Simulation summary

Compound; Space group; Case; Theory; Remark; Result; experiment
Pd2SiO4; Fd-3m; -; PBEsol; -; "density ρ 6.662 g cm⁻³; average nearest-neighbour interatomic distance 1.821 Å; unit-cell parameter a 8.472 Å; ⟨d_NN⟩ (Pd site, 6-fold coordination) 2.223 Å"; -
RuMnPtNi; Pmmm; -; PBEsol; -; "density ρ 13.45 g cm⁻³; average nearest-neighbour interatomic distance 2.579 Å; unit-cell parameter a 3.559 Å; cell length b 3.734 Å; c 3.808 Å; ⟨d_NN⟩ (Mn site, 12-fold coordination) 2.617 Å"; -
AlYSc2O6; P4/mmm; -; PBEsol; -; "density ρ 3.968 g cm⁻³; average nearest-neighbour interatomic distance 2.146 Å; unit-cell parameter a 3.926 Å; c 8.195 Å; ⟨d_NN⟩ (Al site, 12-fold coordination) 3.029 Å"; -
akimotoite (MgSiO3); R-3; -; PBEsol; -; "density ρ 3.773 g cm⁻³; average nearest-neighbour interatomic distance 1.818 Å; unit-cell parameter a 4.748 Å; c 13.58 Å; ⟨d_NN⟩ (Si site, 6-fold coordination) 1.803 Å"; density 3.795 g/cm³ (ilmenite structure, 298 K), a = 4.736, c = 13.55 Å (akimotoite (ilmenite type), 298 K)
ordered NbSe1.5Te0.5; P3m1; -; PBE+D3(BJ); -; "density ρ 6.834 g cm⁻³; average nearest-neighbour interatomic distance 2.626 Å; unit-cell parameter a 3.468 Å; c 12.84 Å; ⟨d_NN⟩ (Nb site, 6-fold coordination) 2.645 Å"; -
ordered MgS0.5Se0.25Te0.25; P3m1; -; PBEsol; -; "density ρ 2.957 g cm⁻³; average nearest-neighbour interatomic distance 2.506 Å; unit-cell parameter a 4.200 Å; c 13.53 Å; ⟨d_NN⟩ (Mg site, 4-fold coordination) 2.567 Å"; -
Cs3PtF5; P4/mbm; -; r²SCAN; -; "density ρ 5.518 g cm⁻³; average nearest-neighbour interatomic distance 2.444 Å; unit-cell parameter a 7.911 Å; c 6.624 Å; ⟨d_NN⟩ (Pt site, 4-fold coordination) 1.986 Å"; -
InGaO3 II; -; -; PBEsol; -; "density ρ 6.671 g cm⁻³; average nearest-neighbour interatomic distance 1.992 Å; unit-cell parameter a 3.329 Å; c 12.06 Å; average distance from the O site to the atoms in its nearest-neighbour shell 2.076 Å"; a = 3.31, c = 12.039 Å (database record of J. Inorg. Nucl. Chem. 30)
hexagonal sodium phosphide; P6_3/mmc; -; PBE; -; "density ρ 1.761 g cm⁻³; average nearest-neighbour interatomic distance 2.888 Å; unit-cell parameter a 4.963 Å; c 8.834 Å; ⟨d_NN⟩ (P site, 11-fold coordination) 3.077 Å"; density 1.74 g/cm³ (hexagonal, calculated density), a = 4.99, c = 8.814 Å (Na3As type)
HfNiSi; F-43m; +0.75% uniaxial strain along [001]; PBEsol; -; "density ρ 9.311 g cm⁻³; average nearest-neighbour interatomic distance 2.486 Å; min. Hf–1NN distance 2.486 Å; longest Hf–X distance (X = first-shell neighbor) 2.486 Å; mean transverse strain ε_trans -0.195 %"; -
ordered ZrSe0.5Te1.5; P3m1; -; rev-vdW-DF2; -; "density ρ 6.102 g cm⁻³; average nearest-neighbour interatomic distance 2.850 Å; unit-cell parameter a 3.847 Å; c 13.68 Å; ⟨d_NN⟩ (Zr site, 6-fold coordination) 2.871 Å"; -
cubic perovskite NdNiO3; -; -; PBE; -; "density ρ 7.636 g cm⁻³; average nearest-neighbour interatomic distance 2.054 Å; unit-cell parameter a 3.793 Å; ⟨d_NN⟩ (Ni site, 6-fold coordination) 1.897 Å"; -
PdCo; R-3m; -; PBE; not the ground state; "density ρ 10.22 g cm⁻³; average nearest-neighbour interatomic distance 2.646 Å; unit-cell parameter a 2.691 Å; c 12.85 Å; ⟨d_NN⟩ (Pd site, 12-fold coordination) 2.669 Å"; -
Pb3ZnS2Te2; P4/mmm; -; PBE; -; "density ρ 7.152 g cm⁻³; average nearest-neighbour interatomic distance 3.033 Å; unit-cell parameter a 4.289 Å; c 12.70 Å; ⟨d_NN⟩ (Zn site, 4-fold coordination) 3.033 Å"; -
Cd2Bi; P6/mmm; -; PBE; -; "density ρ 8.959 g cm⁻³; average nearest-neighbour interatomic distance 3.083 Å; unit-cell parameter a 5.034 Å; c 3.664 Å; ⟨d_NN⟩ (Cd site, 11-fold coordination) 3.333 Å"; -
K2AgVTe4; Fddd; -; PBEsol; -; "density ρ 4.766 g cm⁻³; average nearest-neighbour interatomic distance 2.792 Å; unit-cell parameter a 6.175 Å; cell length b 13.76 Å; c 24.52 Å; ⟨d_NN⟩ (Te site, 2-fold coordination) 2.622 Å"; -
Sn4ZrSe10; P-3m1; -; PBE+D3(BJ); -; "density ρ 5.913 g cm⁻³; average nearest-neighbour interatomic distance 2.720 Å; unit-cell parameter a 3.819 Å; ⟨d_NN⟩ (Sn site, 6-fold coordination) 2.725 Å"; -
manganese sulfide; P6_3/mmc; -; PBEsol; -; "density ρ 5.388 g cm⁻³; average nearest-neighbour interatomic distance 2.377 Å; unit-cell parameter a 3.302 Å; c 5.678 Å; ⟨d_NN⟩ (S site, 6-fold coordination) 2.377 Å"; MnS (cubic, Fm-3m): density 3.99 g/cm³ (theoretical density)
BaSnHfTiO6; F-43m; -; PBE; -; "density ρ 7.083 g cm⁻³; average nearest-neighbour interatomic distance 2.178 Å; unit-cell parameter a 8.155 Å; ⟨d_NN⟩ (Sn site, 12-fold coordination) 2.884 Å"; -
In3Ga2AlSb6; Cm; -; PBE; -; "density ρ 5.179 g cm⁻³; average nearest-neighbour interatomic distance 2.738 Å; unit-cell parameter a 16.85 Å; cell length b 4.529 Å; c 10.84 Å; ∠(a, c) of the conventional cell 105.9 deg"; -
ordered MgS0.8Se0.2; Imm2; -; r²SCAN; -; "density ρ 2.348 g cm⁻³; average nearest-neighbour interatomic distance 2.458 Å; unit-cell parameter a 4.037 Å; cell length b 20.20 Å; c 5.702 Å; ⟨d_NN⟩ (Mg site, 4-fold coordination) 2.473 Å"; -
Sr2ZrPbO6; P4/mmm; -; PBE; -; "density ρ 6.273 g cm⁻³; average nearest-neighbour interatomic distance 2.269 Å; unit-cell parameter a 4.232 Å; c 8.419 Å; ⟨d_NN⟩ (Pb site, 6-fold coordination) 2.128 Å"; -
MoSn3S8; R-3m; -; PBE; -; "density ρ 4.080 g cm⁻³; average nearest-neighbour interatomic distance 2.511 Å; unit-cell parameter a 7.499 Å; c 17.76 Å; ⟨d_NN⟩ (Mo site, 6-fold coordination) 2.433 Å"; -
ordered Ga0.5In0.5N; P3m1; -; PBE; -; "density ρ 6.346 g cm⁻³; average nearest-neighbour interatomic distance 2.017 Å; unit-cell parameter a 3.398 Å; c 5.562 Å; ⟨d_NN⟩ (In site, 4-fold coordination) 2.144 Å"; -
W2GeSiO8; I-4; -; r²SCAN; -; "density ρ 8.070 g cm⁻³; average nearest-neighbour interatomic distance 1.832 Å; unit-cell parameter a 4.915 Å; c 10.16 Å"; -
PdAu; R-3m; -; PBEsol; -; "density ρ 16.00 g cm⁻³; average nearest-neighbour interatomic distance 2.806 Å; unit-cell parameter a 2.820 Å; c 13.71 Å; ⟨d_NN⟩ (Pd site, 12-fold coordination) 2.813 Å"; -
LaCo2C2; I4/mmm; -; PBEsol; -; "density ρ 7.850 g cm⁻³; average nearest-neighbour interatomic distance 2.131 Å; unit-cell parameter a 3.344 Å; c 10.62 Å; ⟨d_NN⟩ (C site, 4-fold coordination) 1.939 Å"; -
PtCu2Al2; R3m; -; PBEsol; -; "density ρ 9.144 g cm⁻³; average nearest-neighbour interatomic distance 2.559 Å; unit-cell parameter a 2.786 Å; c 30.48 Å; ⟨d_NN⟩ (Pt site, 12-fold coordination) 2.710 Å"; -
4H-zinc sulfide; -; initialized in form 2 of P63mc; r²SCAN; -; "density ρ 4.136 g cm⁻³; average nearest-neighbour interatomic distance 2.333 Å; unit-cell parameter a 3.808 Å; c 12.46 Å; min. NN distance for Zn 2.332 Å"; "a = 3.814, c = 12.46 Å (4H); ZnS (wurtzite, P63mc): density 4.09 g/cm³ (natural mineral)"
C15 LaPt2; Fd-3m; -; PBE; -; "density ρ 14.44 g cm⁻³; average nearest-neighbour interatomic distance 2.941 Å; unit-cell parameter a 7.866 Å; ⟨d_NN⟩ (La site, 16-fold coordination) 3.297 Å"; a = 7.774 Å (diffraction)
ordered Sc0.75Ga0.25N; P-6m2; -; PBEsol; -; "density ρ 4.269 g cm⁻³; average nearest-neighbour interatomic distance 2.097 Å; unit-cell parameter a 3.632 Å; c 8.874 Å; ⟨d_NN⟩ (Sc site, 4-fold coordination) 2.121 Å"; -
LaFeO3; R-3c; started as R3c; PBEsol; -; "density ρ 7.175 g cm⁻³; average nearest-neighbour interatomic distance 2.038 Å; unit-cell parameter a 5.447 Å; c 13.12 Å; min. NN distance for Fe 1.934 Å"; LaFeO3 (orthorhombic perovskite, Pbnm, Pnma): density 6.705 g/cm³ (powder, XRD Rietveld refinement)